tetragonal Al1 As2 Ga1 (P4/mmm) / PBEsol / theoretical density: 5.554 g cm⁻³ / mean nearest-neighbour (NN) spacing: 2.633 Å / unit-cell parameter a: 3.741 Å / c-axis length: 5.266 Å / average Ga-site bond length (6 nearest neighbors): 2.641 Å
rhombohedral S7 Se1 Sn4 (R3m) / HSEsol / computed bandgap: 1.69 eV
rock-salt CaTe / GW (G0W0 from LDA) / computed min. direct gap: 3.885 eV
orthorhombic As2 Ge1 Mg1 (Pna2$_1$) / PBE (remark: doubtful: it includes the strain energy of another functional's geometry) / formation energy from the elements: -0.26 eV atom⁻¹
hexagonal Hf1 Zr1 (P$\bar{6}$m2), -4.5% (0001) biaxial strain / r²SCAN (remark: without LO-TO splitting) / highest Γ-point phonon frequency: 140 1/cm
trigonal Al4 In2 N5 Sb1 (P3m1), +1% (0001) biaxial strain / rev-vdW-DF2 / ε$_{zz}$ (z normal to the (0001) plane): -0.392 %
monoclinic Cd2 Pb8 S5 Te5 (Cm), -2% [100] uniaxial strain / PBE (remark: doubtful) / m$_h$* (harmonic average over directions): 0.564 m_e
ScSbSe2Te, sheet, +2% biaxial strain in its plane / PBEsol (remark: doubtful) / electron affinity (EA): 4.31 eV
Ta4WN5 (P-6m2) / LDA / computed bandgap: 0.00 eV
RuV3O8 (Cmmm), -1.5% uniaxial strain along [001], other dimensions held / PBEsol / net magnetization: 0.06 μB per atom
cubic As1 Ga1 (F$\bar{4}$3m), using the GaP cell parameters / SevenNet-0 (machine-learned potential) / modulus of rigidity (Hill average): 23.18 GPa / Hill Young's modulus E$_H$: 64.30 GPa / c$_{11}$: 116.9 GPa / c$_{12}$: 83.80 GPa / c$_{44}$: 29.07 GPa / Poisson's ratio (Voigt–Reuss–Hill average): 0.387 [observed: unstrained As1 Ga1 (F-43m): shear modulus = 48.7 GPa, Young's modulus = 119 GPa (single crystal), C11 = 118.8 GPa (single crystal, 293 K, ultrasonic), Poisson's ratio = 0.23; unstrained As1 Ga1 (cubic, F-43m): C12 = 53.8 GPa (single crystal); unstrained As1 Ga1 (zincblende, F-43m): C44 = 59.4 GPa (single crystal, pure)]
rhombohedral Ga1 In1 Se3 (R32) / MACE-MPA-0 (machine-learned potential) / modulus of rigidity (Hill average): 6.65 GPa / Hill Young's modulus E$_H$: 19.22 GPa / c$_{11}$: 84.52 GPa / c$_{12}$: 67.04 GPa / c$_{13}$: 36.45 GPa / c$_{33}$: 83.96 GPa
rhombohedral Bi2 Fe1 O6 Ru1 (R3) / CHGNet 0.3.0 (machine-learned potential) / bulk modulus: 73 GPa
β-Li2SO4 (P21/c), -0.75% uniaxial strain along [010] / r2SCAN+D3(BJ) / energy difference ΔE with respect to the unstrained lattice: 0.110 meV atom⁻¹ / σ$_{uniaxial}$ (tensile > 0): -0.390 GPa
Nb2TiRe (P2/m) / PBEsol / theoretical density: 10.77 g cm⁻³ / mean nearest-neighbour (NN) spacing: 2.699 Å / unit-cell parameter a: 2.802 Å / b: 4.518 Å / c-axis length: 5.220 Å / interaxial angle β in the conventional cell: 101.6 °
hexagonal Al1 Cu1 (P$\bar{6}$m2), -0.75% [0001] uniaxial strain / PBE / cell volume per atom: 13.7 Å^3/atom [observed: unstrained Al1 Cu1 (C2/m): volume = 14.03 Å³/atom (diffraction)]